Calculated properties

PBE+D3(BJ) predicts that trigonal YMoSe₃ (#156) ([112̄0] axis strained uniaxially by -0.75%) has a unit-cell edge length a of 3.949 Å, a lattice parameter c of 9.539 Å, a theoretical density of 5.466 g/cm³, an average nearest-neighbor distance of 2.554 Å, a min. Y–1NN distance of 2.732 Å and a distance from yttrium to the furthest atom in its first coordination sphere of 2.896 Å. PBEsol gives SrRuO3 (I4/mcm) (+0.75% biaxial strain in the (001) plane) a unit-cell edge length a of 5.530 Å, a lattice parameter c of 7.861 Å, a theoretical density of 6.540 g/cm³, an average nearest-neighbor distance of 2.088 Å, a min. Ru–1NN distance of 1.965 Å and a distance from ruthenium to the furthest atom in its first coordination sphere of 1.985 Å. When unstrained SrRuO3 (orthorhombic, Pnma) is measured, the density is 6.484 g/cm³. r²SCAN gives antifluorite beryllium carbide a unit-cell edge length a of 4.321 Å, a theoretical density of 2.473 g/cm³, an average nearest-neighbor distance of 1.871 Å, a min. Be–1NN distance of 1.871 Å and a distance from beryllium to the furthest atom in its first coordination sphere of 1.871 Å. In experiments on Be2C (Fm-3m), a = 4.33 Å (CaF2 type) and the density is 2.44 g/cm³ (ceramic, true specific gravity). PBEsol predicts that a two-dimensional (2D) nanosheet of TiSnS₂Se₂ has a unit-cell edge length a of 3.526 Å, a unit-cell edge length b of 6.399 Å, an average nearest-neighbor distance of 2.494 Å and a thickness t measured between outermost atomic centres of 3.022 Å. PBE predicts that monoclinic PtZnSe₂ (#12) (remark: doubtful) has a unit-cell edge length a of 7.530 Å. r²SCAN predicts that SrCaTi2O6 (I-42m) has a unit-cell edge length a of 5.432 Å, a lattice parameter c of 7.829 Å, a theoretical density of 4.593 g/cm³, an average nearest-neighbor distance of 2.066 Å, a min. O–1NN distance of 1.953 Å and a distance from oxygen to the furthest atom in its first coordination sphere of 1.957 Å. PBEsol gives orthorhombic TiMoSi₄ (#38) (under biaxial strain of -1.2% in the (100) plane) a unit-cell edge length a of 3.628 Å, a unit-cell edge length b of 3.417 Å, a lattice parameter c of 13.32 Å, a theoretical density of 5.150 g/cm³, an average nearest-neighbor distance of 2.495 Å and a min. Mo–1NN distance of 2.579 Å. PBE gives Rh3Cu3Al2 (R-3m) (at 8 GPa) a unit-cell edge length a of 4.203 Å, a lattice parameter c of 20.39 Å, a theoretical density of 8.834 g/cm³, an average nearest-neighbor distance of 2.516 Å, a min. Rh–1NN distance of 2.458 Å and a distance from rhodium to the furthest atom in its first coordination sphere of 3.071 Å. PBE predicts that cubic Cr₈Mn₁₅B₆ (#225) has a unit-cell edge length a of 10.54 Å. PBE predicts that monoclinic Pt₅Pd₂NiSi₈ (#6) ([010] axis strained uniaxially by -1.2%) has a unit-cell edge length a of 6.025 Å, a unit-cell edge length b of 3.527 Å, a lattice parameter c of 11.20 Å, a theoretical density of 10.27 g/cm³, an average nearest-neighbor distance of 2.418 Å and a min. Pt–1NN distance of 2.373 Å. PBEsol predicts that HfVO4 (Pc) (no spin) has a unit-cell edge length a of 4.915 Å, a unit-cell edge length b of 4.814 Å, a lattice parameter c of 5.303 Å, a theoretical density of 7.821 g/cm³ and an average nearest-neighbor distance of 1.897 Å. PBE gives trigonal NbCrCN (#156) a unit-cell edge length a of 2.856 Å, a lattice parameter c of 5.524 Å, a theoretical density of 7.276 g/cm³, an average nearest-neighbor distance of 2.103 Å, a min. Cr–1NN distance of 2.056 Å and a distance from chromium to the furthest atom in its first coordination sphere of 2.078 Å. PBE predicts that orthorhombic Ge₂N₂O (#36) (under biaxial strain of +2.4% in the (100) plane) has a unit-cell edge length a of 9.360 Å, a unit-cell edge length b of 5.990 Å, a lattice parameter c of 5.318 Å, a theoretical density of 4.217 g/cm³, an average nearest-neighbor distance of 1.823 Å and a min. O–1NN distance of 1.793 Å. In experiments on Ge2N2O (Cmc21), a = 9.312, b = 5.755, c = 5.105 Å (time-of-flight neutron diffraction, on the paper's own axes). LDA predicts that TiSi7C8 (P3m1) (-4.5% biaxial strain in the (0001) plane) has a unit-cell edge length a of 2.945 Å, a lattice parameter c of 20.65 Å, a theoretical density of 3.647 g/cm³, an average nearest-neighbor distance of 1.831 Å, a min. Ti–1NN distance of 1.932 Å and a distance from titanium to the furthest atom in its first coordination sphere of 2.038 Å. r²SCAN predicts that trigonal Mo₂Ru₃ (#164) has a unit-cell edge length a of 2.730 Å, a lattice parameter c of 22.46 Å, a theoretical density of 11.34 g/cm³, an average nearest-neighbor distance of 2.672 Å, a min. Mo–1NN distance of 2.697 Å and a distance from molybdenum to the furthest atom in its first coordination sphere of 2.947 Å. r2SCAN+rVV10 gives hexagonal ScPbPI₂ (#187) a unit-cell edge length a of 4.304 Å, a lattice parameter c of 12.26 Å, a theoretical density of 4.534 g/cm³ and an average nearest-neighbor distance of 2.944 Å.